Computed values

GeO2 [I213]; DFT-PBE; net moment 0.00 μB per atom
hexagonal ScZnIn [#186]; DFT-r2SCAN; net moment 0.00 μB per atom
monoclinic RbKGe2Cl6 [#7]; r2SCAN+rVV10; energy of formation -1.53 eV per atom
TlAuF4 [I4/mcm]; r2SCAN+rVV10; energy of formation -1.55 eV per atom
PbLuCuSe3 [Cmcm]; r2SCAN+rVV10; net moment 0.00 μB per atom
rhombohedral La2Co3Si [#166]; DFT-r2SCAN; energy of formation -0.12 eV per atom
rhombohedral NaBiHf2O6 [#146]; r2SCAN+rVV10; volume 13.2 Å³ per atom
tetragonal MnFeNi2 [#123]; DFT-r2SCAN (remark: the crystal is unstable); energy given off on taking up F2 8.53 eV per molecule
Li2TiO3 [Cmc21]; DFT-r2SCAN; volume 11.0 Å³ per atom [measured: Li2TiO3 (C2/c): volume 8.86 Å³/atom (diffraction)]
Ba2InNbO6 [Fm-3m]; G₀W₀@r2SCAN; least direct gap by G0W0 from r2SCAN 5.49 eV; excess of the least direct gap over the band gap by G0W0 from r2SCAN 0.06 eV
A-site-ordered perovskite YCu3Co4O12; DFT-r2SCAN; shear modulus 134 GPa; Young's modulus 343 GPa
monoclinic Al2Si5O13 [#5]; r2SCAN+D4; energy of formation -3.01 eV per atom
tetragonal AgFeSiO4 [#82]; r2SCAN+rVV10; energy of formation -1.87 eV per atom
hexagonal NaCaSb [#189]; DFT-HSE06; calculated band gap 1.49 eV
cubic PtSnTe [#198], start: HSE06; G₀W₀@HSE06; least direct gap by G0W0 from HSE06 0.68 eV; excess of the least direct gap over the band gap by G0W0 from HSE06 0.26 eV
trigonal Li2SiN2 [#164]; DFT-r2SCAN; density 2.95 g/cm³; energy above competing phases 338 meV/atom; cohesive energy 4.26 eV/atom
κ-Co3AlC; DFT-r2SCAN; largest atomic moment 0.99 μB; magnetisation 0.65 T; size of the spin polarisation at Fermi level 5 %; lead of parallel spins over the best other order 19 meV per magnetic atom
hexagonal NaReN2 [#194]; DFT-r2SCAN; energy of formation -0.49 eV per atom
rhombohedral silicon hexaboride [#166]; DFT-PBE; volume 9.3 Å³ per atom [measured: SiB6 (Pm-3m): volume 10.06 Å³/atom (diffraction)]
orthorhombic Ba2SiSe4 [#62]; HSEsol; net moment 0.00 μB per atom
monoclinic Mn2(OH)F3 [#6]; r2SCAN+U+rVV10; largest atomic moment 4.25 μB; magnetisation 0.00 T; lead of parallel spins over the best other order -23 meV per magnetic atom
trigonal Tc2Al3 [#164]; DFT-r2SCAN; volume 16.5 Å³ per atom
cubic Ba4Fe3TiO12 [#204]; DFT-r2SCAN; calculated band gap 0.61 eV
trigonal Sr3Bi2Si3O12 [#147]; HSEsol; calculated least direct gap 4.64 eV; calculated band gap with spin-orbit coupling 4.09 eV; density 5.40 g/cm³; energy above competing phases 49 meV/atom